Calculated properties

formula; symmetry; case; theory; volume [Å³ per atom]; lab value
C14H16Cl2N2O6; P-1, triclinic; -; rVV10; 9.5; volume = 9.91 Å³/atom (180 K, diffraction)
Al1 Ni4 Ti2 Zn1; P-3m1, trigonal; -; DFT (LDA); 12.4; -
C6 Cl4 O2; P21/c, monoclinic; +1.5% biaxial strain in the (001) plane; rVV10; 16.5; unstrained C6 Cl4 O2 (P21/c): volume = 17.01 Å³/atom (100 K, diffraction)
Ir2 Ni1 W3; P4/mmm, tetragonal; -; PET-OMat-S (machine-learned potential); 14.6; -